First-principles data

PBE+D3(BJ) gives trigonal TiSeS in P-3m1 (uniaxial strain ∥ [11-20]: -0.8%) a theoretical band gap of 0.00 eV.

PET-MAD-S 1.6 (machine-learned potential) predicts that rhombohedral CdAg4Sb2 in R-3m has a lowest optical phonon at the zone centre (negative if imaginary) of 33.50 cm⁻¹.

PBEsol gives rhombohedral KNbO3 a volume of 12.8 Å³ per atom. In the lab, KNbO3 (P4mm) shows a volume of 12.98 Å³/atom (diffraction).

r2SCAN predicts that marcasite RuP2 has a volume of 14.6 Å³ per atom. In the lab, it shows a volume of 14.42 Å³/atom (diffraction).